Computed values

Crystal & Space group & System & Theory & Remark & Result & measured \\
\hline
NiO & Fm-3m & (110) surface, 4.5 Å film & optB86b-vdW & not the ground state; doubtful & density of states within about 0.2 eV of the Fermi energy 0.643 states/eV per atom; largest single-site spin moment (m_max) 0.217 μB & - \\
GeSi2O6 & C2 & Al substituting for Si, 25% Al & rev-vdW-DF2 & - & total magnetization of the cell 1 μB; largest single-site spin moment (m_max) 0.214 μB & - \\
ZrTi₂H₃ & No. 6 & - & GGA-PBE & - & lattice parameter along the a axis 4.288 Å; cell length b 4.742 Å; lattice constant c 6.859 Å & - \\
NiTi2 & Fm-3m & neutral Ti-on-Ni antisite, 24-atom cell & DFT-LDA & - & density of states within about 0.4 eV of the Fermi energy 1.622 states/eV per atom & - \\
SrPbTi2O6 & Fm-3m & - & HSE06 hybrid DFT & - & theoretical band gap 3.35 eV & Pb0.5Sr0.5TiO3 (alloy): optical gap 3.55 eV (film) \\
LaBi₂FeO₆ & No. 146 & Pb on the Bi site (Pb_Bi) (6-fold site), 1 in 8 & DFT-LDA & - & total magnetization of the cell 19 μB; largest single-site spin moment (m_max) 4.081 μB & - \\
In₂GaPAs₂ & No. 156 & - & GGA-PBE & - & lowest zone-centre optic mode frequency (negative when imaginary) 42.78 cm-1 & - \\
MoN & No. 194 & O on the N site (O_N), 1 in 16 & GGA-PBE & - & energy of substitution -0.50 eV & - \\
Sn₂Si₄C₅Ge & No. 156 & - & r2SCAN meta-GGA & - & lattice parameter along the a axis 3.356 Å; lattice constant c 16.90 Å & - \\
CoCu(11-20) slab & No. 187 & 6.1 Å film & RPBE & - & density of states within about 0.2 eV of the Fermi energy 1.047 states/eV per atom; DOS spin polarization near EF -73.17 %; largest single-site spin moment (m_max) 1.847 μB & - \\
Ti₂NO & No. 166 & neutral interstitial N (Nᵢ), 28-atom cell, from the pure elements & PET-OMAD-S (machine-learned potential) & - & energy of formation 2.29 eV & - \\
HfS₂ & - & sheet & HSE06@PBE & - & electron affinity χ 4.75 eV & - \\
TaTi₂SnSe₈ & No. 10 & neutral Li interstitial defect (Liᵢ), 24-atom cell & PBE+D3(BJ) & - & maximum displacement of a host atom from its unrelaxed position 0.189 Å & - \\
Td-TaIrTe₄ & - & sheet, 2 layers & GGA-PBEsol & - & workfunction 4.32 eV & - \\
HfSiC₂(10-10) slab & No. 186 & 11.7 Å film & PET-OMat-S+D3(BJ) (machine-learned potential) & - & surface formation energy 1.42 J m⁻² & - \\
InGaPSb & No. 156 & As on the P site (As_P) (next to 1 Ga and 3 In), 1 in 8 & PBE+D3 & doubtful: it includes the strain energy of another functional's geometry & energy of substitution -0.02 eV & - \\
3C-SiC(110) slab & No. 216 & 13.9 Å film, hydrogen-capped & GGA-PBE & - & E_vac − E_VBM 5.07 eV & - \\
InAs & No. 205 & - & GGA-PBEsol & - & cell volume per atom 25.6 Å³/atom & InAs (F-43m): volume 27.79 Å³/atom (diffraction) \\
ZnCdIn₄O₈ & No. 216 & - & GGA-PBE & - & energy of mixing ΔE_mix (reference states: CdIn₂O₄ and ZnIn₂O₄, both in space group Fd-3m) 9.733 meV per atom & - \\
Li₃Bi & No. 194 & neutral vacant Li site (Va_Li) (9-fold site), 24-atom cell & r2SCAN meta-GGA & doubtful & theoretical largest energy gap near the Fermi level 0.563 eV & undoped Li3Bi (Fm-3m): band gap 0.7 eV (thermal gap) \\
HfSc₃N₄ & No. 221 & - & GGA-PBE & doubtful & density of states within about 0.4 eV of the Fermi energy 0.148 states/eV per atom & - \\
MnGaGe & No. 129 & - & DFT-LDA & - & theoretical band gap 0.00 eV & - \\
Zn₂HfGeO₆ & No. 146 & - & PBE0 & - & theoretical band gap 5.38 eV & - \\
ordered Ta₀.₆Nb₀.₄C & No. 139 & B on the C site (B_C) (next to 4 Nb and 2 Ta), 20% B & GGA-PBE & - & density of states within about 0.4 eV of the Fermi energy 0.339 states/eV per atom & - \\